| Compound | Symmetry | Case | Theory | Remark | Result | expt. |
|---|---|---|---|---|---|---|
| CrAg$_3$Te$_4$ | P$\bar{4}$3m | - | DFT-PBEsol | - | computed band gap 0.00 eV | - |
| SrCdSSe | R3m | - | PET-OMat-S+D3(BJ) (machine-learned potential) | - | energy of formation -1.35 eV per atom | - |
| Zr$_2$PdNi$_3$In$_2$ | P$\bar{4}$m2 | - | DFT-PBEsol | - | volume 15.7 Å³ per atom | - |
| ZnPd$_2$Al$_4$ | Cmmm | - | DFT-r2SCAN | - | resistivity at 300 K 11.1 μΩ cm | - |
| SrPbCd$_2$O$_2$S$_2$ | P3m1 | - | rev-vdW-DF2 | - | mean electron mass 0.28 electron masses | - |
| Sc$_7$GaN$_8$ | Cmmm | - | DFT (LDA) | - | computed band gap 0.16 eV | - |
| Hf$_2$NbN$_3$ | Immm | - | rev-vdW-DF2 | - | density of states within about 0.2 eV of the Fermi level 0.300 states/eV per atom | - |
| super-Cmcm InSb | - | uniaxially strained by +2.4% along [001] | MACE-MPA-0 (machine-learned potential) | doubtful: it relaxed to a cell whose proportions differ from the given one's by over 8%; without LO-TO splitting | top optical phonon 130 cm⁻¹ | unstrained InSb (F-43m): highest zone-centre phonon 184.8 cm⁻¹ |
| RuTi | R$\bar{3}$m | - | DFT-HSE06 | - | density of states within about 0.4 eV of the Fermi level 0.153 states/eV per atom | - |
| MgZrAg | P6$_3$/mmc | - | DFT-PBEsol | - | volume 19.1 Å³ per atom | - |
| Na2ScBiS4 | P2/m | - | DFT-HSE06 | without LO-TO splitting | top optical phonon 296 cm⁻¹ | - |
| AgSbS | Pnma | - | DFT-PBEsol | - | lowest optical phonon at the zone centre (negative if imaginary) 17.16 cm⁻¹ | - |
| ZnGa$_2$ZrN$_4$ | I$\bar{4}$ | - | SevenNet-0+D3(BJ) (machine-learned potential) | - | shear modulus (Hill average) 57.81 GPa; Young's modulus (Hill average) 154.7 GPa; elastic constant C11 210.2 GPa; elastic constant C12 138.8 GPa; elastic constant C13 136.4 GPa; elastic constant C33 190.0 GPa | - |
| HZnOF | Pnma | [100], [010] shear strain component = +4.5% | optPBE-vdW | - | computed band gap 2.67 eV | unstrained HZnOF (Pna21): optical gap 3.25 eV (298 K, indirect transition assumed in Tauc analysis, UV-Vis Tauc plot) |
| SbGaO3 | Pcca | - | DFT-PBEsol | - | mean electron mass 0.35 electron masses | - |
| In3NSb2 | P3m1 | - | DFT-HSE06 | - | computed band gap 0.00 eV | - |
| BaMn2PbGe | Cmcm | - | DFT-PBEsol | not the ground state; doubtful: the cell and its end members may not have kept one structure | energy of mixing from BaMn2Ge2 and BaMn2Pb2 in the I4/mmm structure 31.49 meV/atom | - |
| Hf$_2$N$_2$O | I4/mmm | - | PET-OMAD-S (machine-learned potential) | - | bulk modulus 166 GPa | - |
| Sr$_2$Pd$_2$Ag | C2/m | - | AM05 | - | volume 23.6 Å³ per atom | - |
| TaAu$_5$ | C2/m | - | r2SCAN-L | - | computed band gap 0.00 eV | - |
| VFe$_2$Ga | Fm$\bar{3}$m | - | PET-OMAD-S (machine-learned potential) | - | bulk modulus 230 GPa | - |
| Au$_2$Al$_2$SSe$_3$ | C2 | - | DFT-PBEsol | - | volume 22.4 Å³ per atom | - |
| MnNi5 | Cmmm | - | AM05 | - | density of states within about 0.2 eV of the Fermi level 1.289 states/eV per atom; spin polarisation near the Fermi level -27.40 %; largest spin moment on one atom 2.998 μB | - |
| La6IrO12 | R-3 | +0.8% uniaxial strain along [0001] | DFT-PBEsol | - | volume 15.7 Å³ per atom | - |
| cubic CsK$_2$Sb | - | - | DFT-r2SCAN | - | lattice constant a 8.647 Å; density 3.420 g/cm³; mean distance to the nearest neighbour 3.744 Å | a = 8.61 Å (DO3 type, cubic) |
| LaZr3 | P-6m2 | - | DFT-r2SCAN | - | density of states within about 0.2 eV of the Fermi level 1.086 states/eV per atom; mean Fermi velocity 2.693 10⁵ m/s; Drude plasma energy (mean over directions) 3.532 eV; Drude plasma energy (in the basal plane) 3.789 eV; Drude plasma energy (along c) 2.950 eV; resistivity times mean free path, ρλ (mean over directions) 15.40 10⁻¹⁶ Ω m² | - |
| WCo2B4 | Immm | - | PET-OMat-S (machine-learned potential) | - | volume 8.3 Å³ per atom | - |
| CdZn$_5$S$_4$Se$_2$ | P3m1 | [11$\bar{2}$0], [1$\bar{1}$00] shear strain component = +2.25% | Stillinger-Weber (force field) | - | lowest optical phonon at the zone centre (negative if imaginary) 40.15 cm⁻¹ | - |
| Mg$_2$AuZn$_3$ | R$\bar{3}$m | - | SCAN+rVV10 | - | computed band gap 0.00 eV | - |
| cristobalite-type GeO$_2$ | P4$_1$2$_1$2 | +2% biaxial strain parallel to (110) | DFT-PBEsol | - | static permittivity 5.6 | unstrained GeO2 (P42/mnm): static permittivity 14.5 (single crystal, in the basal plane, infrared reflectance) |
| TlBiTe$_2$ | R3m | - | DFT-HSE06 | without LO-TO splitting | top optical phonon 121 cm⁻¹ | - |
| HgMg3S4 | R3m | - | DFT (LDA) | - | mean electron mass 0.18 electron masses | - |